First-principles data

GGA-PBEsol gives the (100) TiNiSi2 surface [Pmmn, no. 59] (slab thickness = 5.8 Å) a density of states within about 0.2 eV of the Fermi level of 0.546 states/eV per atom.
GGA-PBEsol gives neutral N_i in phi-AgIn2 [I4/mcm, no. 140] (supercell of 24 atoms) a density of states within about 0.4 eV of the Fermi level of 0.391 states/eV per atom.
HSE06 gives the (111) facet of lead difluoride (PbF2) [Fm-3m, no. 225] (slab thickness = 13.8 Å) a computed smallest direct gap of 5.762 eV. In the lab, bulk PbF2 (Fm-3m) shows a band gap of 5.84 eV (298 K, reflectance).
LDA predicts that neutral V_Zn (next to 3 S and 1 Se) in ordered ZnS0.5Se0.5 [R3m, no. 160] (28-atom simulation cell, with respect to the elemental phases) (remark: doubtful: it includes the strain energy of another functional's geometry) has a formation energy of 3.82 eV.
GGA-PBE gives Te_As (next to 4 In) in In2GaAs2Sb [P3m1, no. 156] (1 in every 8 substituted) a substitution energy of 0.09 eV.
MACE-MPA-0 (machine-learned potential) predicts that neutral V_N (site 1 of 3) in Al2B3N5 [C2, no. 5] (30-atom simulation cell, with respect to the elemental phases) has a formation energy of 4.57 eV.
GGA-PBE predicts that Cu substituting for Ni in IrNiAs [P4/nmm] (12.5% Cu) (remark: doubtful: the average over energy may be far from the value at the Fermi level itself, and can even change the other way) has a density of states within about 0.4 eV of the Fermi level of 0.356 states/eV per atom.
GGA-PBEsol gives a film, in (100) orientation, of titanium monosilicide (TiSi) (~7 Å thick, outermost Ti replaced by Nb) a mean distance to the nearest neighbour of 2.615 Å, a height between the outermost atoms of 5.499 Å and a distance from a replaced site to the nearest atom of the rest of the film of 2.591 Å.
LDA predicts that the (0001) C40 niobium disilicide surface (slab thickness = 6.6 Å) has a work function of 4.31 eV. As measured, NbSi2 (P6222) has a work function of 4.2 eV.
GGA-PBEsol predicts that the (001) Hg2P3Cl surface [C2/c, no. 15] (slab thickness = 11.2 Å) has a surface energy of 0.63 J/m2.
GGA-PBEsol gives the (11-20) SrAl2Si2 surface [P-3m1, no. 164] (slab thickness = 12.5 Å) a mean distance to the nearest neighbour of 2.611 Å, a distance between the film's outermost nuclei of 10.69 Å and a shortest distance between two atoms of 2.438 Å.
rev-vdW-DF2 predicts that a freestanding sheet of alpha-silver difluoride [Pbca, no. 61] (1L) has a work function of 7.36 eV.
HSE06 predicts that the (11-20) rhombohedral aluminium carbide surface (slab thickness = 5.0 Å) has an electron affinity of 4.17 eV.
r²SCAN predicts that N substituting for O (next to 1 Mg and 4 Zn) in Mg2ZnO3 [P-3m1] (16.7% N) has a lattice constant a of 3.448 Å, a lattice constant c of 13.00 Å, a mean distance from the doped site to its 5 nearest neighbours of 2.088 Å and a change in volume per atom of 0.585 %.
PET-MAD-S 1.6 (machine-learned potential) gives Sb_Ta in TiTaNb2N4 [P3m1, no. 156] (1 in every 4 substituted) a substitution energy of 6.42 eV.
GGA-PBE gives ordered Hf0.5Ti0.5Si0.5Ge0.5 [Pmmm, no. 47] a mean distance from Hf to its 12 nearest neighbours of 2.903 Å.
r²SCAN gives GdNi5 [P6/mmm, no. 191] (remark: doubtful: it includes the strain energy of another functional's geometry) a formation energy of -0.27 eV/atom. In the lab, GdNi5 (P6/mmm) shows a formation enthalpy of -165 kJ/mol (powder, direct synthesis calorimetry).
MS2 gives InGa5As6 [P1, no. 1] a computed widest gap near the Fermi level of 0.489 eV and a computed gap between filled and empty levels of 0.489 eV.
GGA-PBEsol gives the (100) facet of aluminum orthophosphate (AlPO4) [I-4, no. 82] (slab thickness = 10.1 Å) a surface energy of 1.11 J/m2.
revPBE predicts that the (110) PtAl surface [P4/mmm, no. 123] (slab thickness = 18.1 Å) has a work function of 4.65 eV.
PET-MAD-S 1.6 (machine-learned potential) predicts that the (11-20) surface of CuPt-ordered Ga2PAs [R3m] (3.9 Å film) has a surface energy of 0.61 J/m2.
GGA-PBEsol predicts that the (110) cubic boron antimonide surface (slab thickness = 3.7 Å) (remark: doubtful: it includes the strain energy of another functional's geometry) has a surface energy of 1.06 J/m2.
rev-vdW-DF2 predicts that Hg_Cu in half-Heusler MgCuSb [F-43m, no. 216] (1 in every 8 substituted) has a density of states within about 0.4 eV of the Fermi level of 0.173 states/eV per atom.
GGA-PBE gives AgPtNi2Cd3Sn3 [Pm] a density of 9.266 g/cm³, a mean distance to the nearest neighbour of 2.691 Å, a lattice constant a of 5.483 Å, a lattice constant b of 4.506 Å, a lattice constant c of 8.078 Å and a β of the conventional cell of 90.27 °.